Computed values

Crystal; Symmetry; Case; Theory; Remark; V/N [A^3/atom]; experiment
RuFeSr3O8; R3m; -; PBEsol; doubtful; 13.9; -
Ti5S4Se6; C2/m; -; r2SCAN+D3(BJ); -; 20.7; -
ZnBaSb2; P4/nmm; -; optB88-vdW; -; 31.5; -
AuAgTa3; Fmm2; I4mm order; PBEsol; -; 17.2; -
RhN2; Pnnm; -; r2SCAN; -; 9.2; -
InPd3NiGd; R3m; -; PBEsol; -; 16.8; -
In2CoNi2Pd; Cmmm; -; r2SCAN; -; 17.1; -
PdIn6; P4/mmm; -; HSE12s+SOC; -; 24.7; -
Pt7Ge; Fm-3m; +2% uniaxial strain along [110]; GFN1-xTB (tight binding); -; 16.3; -
C10H22Cl4Se2Sn; C2/c; -; rVV10; -; 11.4; volume = 11.67 Å³/atom (120 K, diffraction)
Cd4AtI7; Cm; -; rVV10; -; 36.9; -
Fe17La2; R-3m; +2% biaxial strain in the (0001) plane; MACE-MPA-0 (machine-learned potential); -; 14.6; -
hcp Kr; P63/mmc; at 1.5 GPa; BEEF-vdW; -; 42.5; -
Gd3AlO; P-4m2; -; HSE12s; -; 22.0; -
Si; Ia-3; -; PBEsol; -; 18.1; volume = 18.26 Å³/atom (diffraction)
VCsCl3; P6_3/mmc; -; r2SCAN; doubtful: the run may have ended in a false, metastable or unconverged electronic or spin state; 26.9; volume = 27.28 Å³/atom (diffraction)
LaFCl2; R3m; +1.5% uniaxial strain along [1-100]; rev-vdW-DF2; -; 24.0; -
Zn6BeS7; R3m; -; PBEsol; -; 18.5; -
ferroelectric TaLiO3; R3c; +1% uniaxial strain along [1-100]; r2SCAN; -; 10.6; unstrained TaLiO3 (R3c): volume = 10.56 Å³/atom (diffraction)
Ge3SnC6; R3m; -; vdW-DF2; -; 13.1; -
Ca3GeO; Imma; -1% uniaxial strain along [100]; HSE06; -; 20.9; unstrained Ca3GeO (Pm-3m): volume = 21.14 Å³/atom (diffraction)
Zn2Ru2LaC; P4/mmm; -; r2SCAN+rVV10; -; 15.6; -
SnSc2; P4/nmm; -; OFR2; -; 23.3; -
Ag4SeO5; I4/m; -; PBEsol; -; 12.4; -
V3CoP4; Pm; -; PET-OMat-S (machine-learned potential); -; 13.0; -
Ga3Al5Rh8; P1; P1 order with 50% unlike pairs; PET-OMAD-S+D3(BJ) (machine-learned potential); -; 13.2; -
GaCuSeS; P-4; -; r2SCAN; -; 20.2; -
MoS2; R-3m; -; rVV10; -; 19.8; MoS2 (R3m): volume = 17.61 Å³/atom (diffraction)
Li5Ge; R32; -; MACE-MPA-0 (machine-learned potential); -; 15.9; -
C2H4N2Te2; P21/c; -; PET-MAD-S 1.6+D3(BJ) (machine-learned potential); doubtful: it relaxed to a cell whose proportions differ from the given one's by over 8%; 15.4; -
Cu8Pt; I4/mmm; -; EAM (force field); -; 11.7; -
S; I4/mmm; -; BEEF-vdW; -; 25.4; S (Fddd): volume = 26.15 Å³/atom (293 K, diffraction)